- Li2RuSi (F-43m): DFT-r2SCAN volume 12 A^3/atom
- Zr5Ir3S (P63/mcm): DFT-r2SCAN volume 18 A^3/atom
- orthorhombic SiCl₂ (Pnma): r2SCAN+rVV10 volume 28 A^3/atom; vs measured: SiCl2 (C2/c): volume = 30.35 Å³/atom (293 K, diffraction)
- rhombohedral GaSiS (R3̄m): r2SCAN+D4 volume 21 A^3/atom
- monoclinic KCu₄AsS₄ (P2₁): DFT-r2SCAN volume 19 A^3/atom; vs measured: volume = 19.65 Å³/atom (293 K, diffraction)
- Hf9Zr (P-6m2): DFT-r2SCAN volume 22 A^3/atom
- Y3C3SBr (C2/m): r2SCAN+rVV10 volume 18 A^3/atom
- trigonal Ca₃CCl (P3m1): DFT-r2SCAN volume 25 A^3/atom
- orthorhombic CdZnAs₄ (F222): r2SCAN+rVV10 volume 23 A^3/atom
- rhombohedral Mg₂AuAl₃ (R3̄m): DFT-r2SCAN volume 18 A^3/atom
- cubic Tc₃As₇ (Im3̄m): DFT-r2SCAN volume 17 A^3/atom
- tetragonal UIr₂B₂C (I4/mmm): DFT-r2SCAN volume 13 A^3/atom
- tetragonal KInI₂ (P4/mmm): DFT-r2SCAN volume 39 A^3/atom
- orthorhombic Rh₄Ge₄As₂S₇ (Cmc2₁): DFT-PBEsol volume 17 A^3/atom
- monoclinic LuAlB₂O₆ (C2/c): PBE0 volume 8 A^3/atom
- monoclinic CaB₃C₂N (C2): DFT-HSE06 volume 11 A^3/atom
- monoclinic Li₂LaO₂(OH) (P2₁/m): DFT-HSE06 volume 13 A^3/atom
- cubic Sr₂RuH₆ (Fm3̄m): r2SCAN+rVV10 volume 12 A^3/atom; vs measured: volume = 12.19 Å³/atom (diffraction)
- orthorhombic KZr₃AsS₄ (Pmma): r2SCAN+rVV10 volume 25 A^3/atom
- Sm2ONBr (P3m1): DFT-r2SCAN volume 20 A^3/atom
- rhombohedral Th₂O₂NF (R3m): DFT-HSE06 volume 15 A^3/atom
- PbHgS2 (R-3m): DFT-r2SCAN volume 24 A^3/atom
- orthorhombic BNH₂ (Cmc2₁): r2SCAN+D4 volume 6 A^3/atom; vs measured: BNH2 (P43212): volume = 10.14 Å³/atom (diffraction)
- rhombohedral NaUO₃F (R3m): r2SCAN+rVV10 volume 13 A^3/atom